Q: What does DFT-HSE06 give for a neutral calcium vacancy defect in Ca4Zn3In (#139) (32-atom host supercell) (remark: doubtful)?
A: The density of states within about 0.4 eV of the Fermi energy is 0.517 states/eV per atom.

Measurements on Bi2Te2Se (kawazulite, rhombohedral tetradymite-type, R-3m) find a band gap of 0.3 eV (single crystal, 295 K, infrared reflectance with Kramers-Kronig analysis).
Task: estimate the HSE12s result for Bi2Te2Se (#11).
Answer: calculated energy gap 0.74 eV

Task: estimate the DFT-PBEsol result for the Sc4RhPd2Au(10-10) surface (#166) (d_slab = 5.3 Å).
Answer: work function Φ 3.44 eV

Task: estimate the HISS result for the Nb4V2C3(10-10) surface (#157) (d_slab = 13.7 Å).
Answer: density of states within about 0.2 eV of the Fermi energy 0.369 states/eV per atom

Task: estimate the DD-RSH-CAM result for ordered Cd0.125Zn0.875S0.875Se0.125 (#156).
Answer: calculated largest eigenvalue gap in the neighborhood of the Fermi level 2.305 eV and calculated HOMO-LUMO gap 2.305 eV

Q: What does rSCAN give for manganese-site iron in TiMnO4 (#119) (site fraction 1/5)?
A: The net magnetic moment of the simulation cell (spin only) is 16 μB and the largest on-site spin moment is 3.308 μB.

Q: What does optB86b-vdW give for Nb2Mo2O11 (#166)?
A: The electron band mass is 0.65 mₑ.

Q: What does DFT-PBEsol give for the ordered Hg0.4Zn0.6Se0.6Te0.4(010) surface (#8) (d_slab = 8.5 Å)?
A: The surface energy γ is 0.25 J m-2.

Q: What does r2SCAN+rVV10 give for the KBaHgSb(110) surface (#216) (d_slab = 8.7 Å)?
A: The surface energy γ is 0.50 J m-2.

Q: What does DFT-PBEsol give for a neutral oxygen vacancy defect (site 2 of 3) in Ru2O5 (#12) (28-atom host supercell)?
A: The density of states within about 0.4 eV of the Fermi energy is 0.513 states/eV per atom.

Q: What does PBEsol+U give for BaSrUNiO6 (#216)?
A: The volume per atom is 13.7 Å3/atom.

Task: estimate the DFT-r2SCAN result for La2Ni2Ga (#127).
Answer: cell length a 7.386 angstrom, c lattice constant 3.876 angstrom, crystallographic density D_x 7.303 g/cm3, mean nearest-neighbor separation 2.708 angstrom and shortest interatomic distance 2.468 angstrom

Q: What does rVV10 give for a sheet of nickel phosphorus triselenide (NiPSe3) (#12) (1 monolayer) (remark: not the ground state)?
A: The total magnetic moment per atom is 0.37 μB per atom.

Q: What does TASK give for CuAlTe2 (Pm)?
A: The hole conductivity effective mass (directional harmonic mean) is 0.409 mₑ.

Q: What does r2SCAN+D3(BJ) give for a sheet of Hf3S2SeTe3 (#8) (number of layers: 2)?
A: The mean nearest-neighbor separation is 2.658 angstrom, the out-of-plane distance between the outermost atoms is 10.22 angstrom and the mean interlayer distance is 6.551 angstrom.

Q: What does DFT (LDA) give for arsenic-site silicon in Ca3AsP2 (#189) (site fraction 1/6) (remark: doubtful: it includes the strain energy of another functional's geometry)?
A: The substitution energy is 1.86 eV.

Task: estimate the DFT-HSE06 result for CaLa5Au6 (#12).
Answer: density of states within about 0.4 eV of the Fermi energy 0.623 states/eV per atom

Task: estimate the SevenNet-l3i5 (machine-learned potential) result for the In3Ga4Ge2(10-10) surface (#189) (d_slab = 12.5 Å).
Answer: surface energy γ 0.30 J m-2

Experiment gives InP (P63mc) a band gap of 1.42 eV (nanostructure, 300 K, photoluminescence).
Task: estimate the DFT-HSE06 result for indium-site gold in wurtzite indium phosphide (#186) (site fraction 1/18).
Answer: calculated largest eigenvalue gap in the neighborhood of the Fermi level 1.010 eV and calculated HOMO-LUMO gap 0.000 eV

Q: What does GFN1-xTB (tight binding) give for Al5GaAsP5 (R3)?
A: The volume per atom is 21.6 Å3/atom.

Task: estimate the DFT-r2SCAN result for the VPtGa(110) surface (#107) (d_slab = 9.8 Å).
Answer: work function Φ 4.50 eV

Task: estimate the DFT-PBEsol result for the LaHfSbO6(11-20) surface (#149) (d_slab = 8.1 Å).
Answer: valence band maximum below the vacuum level 6.75 eV

Q: What does DFT-PBEsol give for a neutral sulfur vacancy defect (site 2 of 2) in HgZn5S4Te2 (#146) (relative to the pure elements, supercell of 24 atoms)?
A: The formation energy E_f is 2.69 eV.

Q: What does SevenNet-0 (machine-learned potential) give for silver-site magnesium in YPtAg2 (#139) (site fraction 1/18)?
A: The substitution energy is -0.41 eV.